Simulation summary

Calculations on Fe1 Ni1 O2 (C2/m) (+2% biaxial strain in (100), no Poisson relaxation) with revPBE yield a largest spin moment on one atom of 3.563 μB, an energy relative to the unstrained cell of 8.140 meV/atom and a mean in-plane stress, positive in tension of 5.938 GPa.
With GGA-PBEsol, we obtain for manganese pyrophosphate (C2/m) (relaxed from C2/m) a largest spin moment on one atom of 4.484 μB.
Calculations on C15 HfCo2 (alternating spin-up and spin-down (001) planes) with GGA-PBE yield a largest spin moment on one atom of 0.000 μB and an energy relative to the ferromagnetic start of 5.25 meV per Co atom.
Calculations on alpha-Eu2GeS4 with PBE+U yield a largest spin moment on one atom of 6.740 μB.
Calculations on Al1 Mn2 O6 Re1 (R3) with r²SCAN yield a largest spin moment on one atom of 4.500 μB.
With r²SCAN, we obtain for Co1 O4 Ti1 V1 (Imma) a largest spin moment on one atom of 2.530 μB.
Calculations on Ag2 Gd2 In1 (P4/mbm) with PBE+U yield a largest spin moment on one atom of 7.010 μB.
With r²SCAN, we obtain for K14Ni2O9 (P1) a largest spin moment on one atom of 1.630 μB.
With GGA-PBEsol, we obtain for rutile-type iron(II) fluoride a largest spin moment on one atom of 3.774 μB. Experiment gives it an ordered moment of 3.93 μB (rutile, single crystal, for Fe, high-energy nonresonant magnetic x-ray diffraction).
Calculations on Cu2 Fe1 Ni1 O4 (P2/c) with r²SCAN yield a largest spin moment on one atom of 4.020 μB.
Calculations on Fe2 K1 O4 Rb2 (Cmcm) with PBE+U yield a largest spin moment on one atom of 3.710 μB.
With vdW-DF-cx, we obtain for Al1 Fe1 La2 O6 (R-3) (+3% biaxial strain in (0001), no Poisson relaxation) a largest spin moment on one atom of 3.860 μB.
Calculations on W2Mn3Si (P63/mmc) with GGA-PBE yield a largest spin moment on one atom of 1.380 μB.
With LAK, we obtain for In1 Mo2 Te8 Zr2 (Imm2) a largest spin moment on one atom of 0.346 μB.
With r²SCAN, we obtain for Mn3ZnCr8O16 (C222) a largest spin moment on one atom of 4.450 μB.
With GGA-PBE, we obtain for MnP-type iron monophosphide (biaxial ε∥ = -0.5%, (001) plane) a largest spin moment on one atom of 0.661 μB, an energy relative to the unstrained cell of 0.741 meV/atom and a mean in-plane stress, positive in tension of -1.967 GPa. Measurements on unstrained FeP (MnP-type orthorhombic, helimagnetic, Pnma) find an ordered moment of 0.37 μB (for Fe, neutron diffraction).
Calculations on 2H-barium manganite (P6_3/mmc) (at 4.5 GPa) with GGA-PBE (remark: not the ground state) yield a largest spin moment on one atom of 2.783 μB. In the lab, BaMnO3 (P63/mmc) at ambient pressure shows an ordered moment of 1.31 μB (for Mn, 1.7 K, neutron powder diffraction).
Calculations on Fe1 Mn1 O6 Sr2 (P4/mmm) (+1.5% biaxial strain in (001), no Poisson relaxation) with GGA-PBE yield a largest spin moment on one atom of 3.474 μB.
With HSE03, we obtain for S2 Te2 V1 W1 (P3m1) a largest spin moment on one atom of 1.063 μB.
Calculations on Ti4IrCo6Ge6 (Im-3m) with GGA-PBE yield a largest spin moment on one atom of 0.000 μB.
With PBE+U, we obtain for La3YV4O16 (C222) a largest spin moment on one atom of 0.000 μB.
With r²SCAN, we obtain for Ba3 Cr1 O7 Ta1 (I4mm) a largest spin moment on one atom of 2.800 μB.
With GGA-PBE, we obtain for O5 V1 W1 (Pmn2_1) (remark: doubtful) a largest spin moment on one atom of 0.537 μB.
Calculations on As1 Bi1 Ca1 Mn1 (I4/mmm) (biaxial ε∥ = +1.5%, (001) plane) with HSE03 yield a largest spin moment on one atom of 4.147 μB.
With TPSS, we obtain for PbFe2HfO6 (R3) a largest spin moment on one atom of 3.771 μB.
Calculations on Sr5Ni2V3O14 (P-3m1) with r²SCAN yield a largest spin moment on one atom of 1.610 μB.
With r2SCAN+rVV10, we obtain for NiPS3 (C2/m) a largest spin moment on one atom of 1.329 μB. In experiments on it, the ordered moment is 1.05 μB (monoclinic layered honeycomb, for Ni, quoted from earlier experiment).
Calculations on Co1 Mg1 O2 (P3m1) with GGA-PBEsol (remark: not the ground state) yield a largest spin moment on one atom of 2.525 μB.
With r²SCAN, we obtain for Cs1 F12 Mn2 Na3 (P-4m2) a largest spin moment on one atom of 2.820 μB.
Calculations on Cr1 Li5 Na3 O6 (P6_3cm) with r²SCAN yield a largest spin moment on one atom of 1.860 μB.
Calculations on Mg6 Mn1 O8 Zn1 (P4/mmm) with r²SCAN yield a largest spin moment on one atom of 4.500 μB.
Calculations on lead iron tantalate (Pmm2) (+2% biaxial strain in (010), no Poisson relaxation) with rSCAN (remark: not the ground state) yield a largest spin moment on one atom of 4.111 μB. Experimentally, unstrained Pb2FeTaO6 (alloy, R3m) has an ordered moment of 3.08 μB (for Fe, 10 K, neutron powder diffraction).